Simulation summary

| crystal | space group | method | result | experiment |
|---|---|---|---|---|
| ScBiAl2O6 | P-3m1 | PET-OMat-S (machine-learned potential) | GH 75.16 GPa; E_Hill 196.9 GPa; elastic tensor component C11 237.1 GPa; elastic tensor component C12 122.7 GPa; elastic tensor component C13 143.4 GPa; elastic tensor component C33 273.4 GPa | - |
| Si | - | modified Tersoff (force field) | GH 68.92 GPa; E_Hill 168.3 GPa; elastic tensor component C11 172.5 GPa; elastic tensor component C12 64.63 GPa; elastic tensor component C44 81.18 GPa; Poisson's ratio (Voigt–Reuss–Hill average) 0.221 | shear modulus = 64.1 GPa, Young's modulus = 179 GPa, C11 = 165.7 GPa (cubic, single crystal), C12 = 63.9 GPa (diamond cubic, single crystal, 300 K, picosecond acoustics phonon imaging), C44 = 79.6 GPa (single crystal, 298 K, adiabatic), Poisson's ratio = 0.28 (298 K) |